formula  space group  theory  remark  atomic volume [Å³/atom]  observed
Ba2SrS3 (barium strontium sulfide)  P-3m1, #164  AM05  -  30.7  -
Co-Ni-Pt-Cu compound Co2Ni3Pt5Cu6  P1, #1  EAM (force field)  -  12.4  -
Mn-Fe-Pt-Al compound MnFePtAl3  I4/mmm, #139  DFT-PBEsol  -  12.6  -
Sr-La compound SrLa2  I4/mmm, #139  DFT-PBEsol  -  38.9  -
Sn4BiTe5 (tin bismuth telluride)  I4/m, #87  DFT (r2SCAN)  -  32.6  -
MgZrTiO5 (magnesium zirconium titanium oxide)  C2/m, #12  DFT (r2SCAN)  -  12.4  -
ThNAt  P4/nmm  PET-MAD-S 1.6+D3(BJ) (machine-learned potential)  -  27.5  -
Mn-Fe-Co compound Mn2FeCo  I4/mmm, #139  DFT-PBEsol  doubtful  10.2  -
RuO2 (ruthenia)  C2/m, #12  DFT-PBEsol  -  11.0  RuO2 (P42/mnm): volume = 10.46 Å³/atom (diffraction)
ordered SrCuSb0.5As0.5  Imma, #74  DFT-PBEsol  -  23.1  -
LaMn2GeSi  I4mm, #107  DFT (r2SCAN)  doubtful  19.5  -
Ta-Pd compound TaPd5  P2/m, #10  SevenNet-0 (machine-learned potential)  -  15.7  -
Hf2Ti2VSe10 (hafnium titanium vanadium selenide)  C2/m, #12  rVV10  -  23.5  -
Nb2CoSi2 (niobium cobalt silicide)  C2/m, #12  r²SCAN+rVV10  -  14.0  -
Cs2ZnCl2F3  Cmmm, #65  DFT (LDA)  -  20.5  -
ScNbP (scandium niobium phosphide)  Pnma, #62  PET-OMat-S (machine-learned potential)  -  17.2  -
BaSrNi4Zn6  Amm2  DFT-PBEsol  -  17.0  -
CdSnO3  P21/m  DFT-PBEsol  -  15.0  -
CrB-type YGe  -  DFT-PBEsol  -  22.0  -
MgAg2SnTe4  I-42m  DFT-PBEsol  -  32.7  -
ScBiO3 (scandium bismuth oxide)  Pnma, #62  r²SCAN+D3(BJ)  -  12.9  ScBiO3 (C2): volume = 13.73 Å³/atom (diffraction)
TiHfZrTaSe8  Cm, #8  rev-vdW-DF2  -  23.3  -
ordered Ba0.75Sr0.25Se0.75Te0.25  Immm, #71  PET-OMAD-S (machine-learned potential)  -  35.7  -
Sr2Cu2ZnO2Se2  I4/mmm, #139  r²SCAN+D3(BJ)-ATM  -  16.6  -